First-principles data

Task: estimate the CHGNet 0.3.0 (machine-learned potential) result for cubic Ni4N (-1.2% biaxial strain in the (001) plane) (remark: without LO-TO splitting).
Answer: top zone-centre optical mode 397 cm^-1

In the lab, unstrained ZrRh3 (Pm-3m) shows a volume of 14.68 Å³/atom (diffraction).
Task: estimate the SCAN result for L12 ZrRh3 (+3.6% biaxial strain in the (111) plane).
Answer: average volume per atom 16 Å^3/atom

In the lab, unstrained CaSiO3 (P-1) shows a volume of 12.56 Å³/atom (diffraction).
Q: What does r2SCAN give for cubic CaSiO3 perovskite (Pm-3m) (-1% uniaxial strain along [001])?
A: The average volume per atom is 9 Å^3/atom.

Q: What does PBEsol give for Rb2LaBiTe4 (P2/m)?
A: The E_f is -1.0 eV atom⁻¹.

Q: What does HSE06+D3(BJ) give for monoclinic Hf2SnSSe5 (No. 8)?
A: The computed lowest direct bandgap is 0.853 eV and the mh* (harmonic average over directions) is 0.417 m_0.

Q: What does rVV10 give for monoclinic Hf2TiS5Se (No. 8) (remark: without LO-TO splitting)?
A: The top zone-centre optical mode is 326 cm^-1.

Task: estimate the r2SCAN result for monoclinic Ca2SnF8 (No. 12) (+2.25% shear strain between [010] and [001]).
Answer: strain energy 0.350 meV/atom and shearing stress 0.360 GPa

Q: What does HSE06 give for hexagonal Sc3Os3Ge2Si (No. 189)?
A: The computed Eg is 0.0 eV.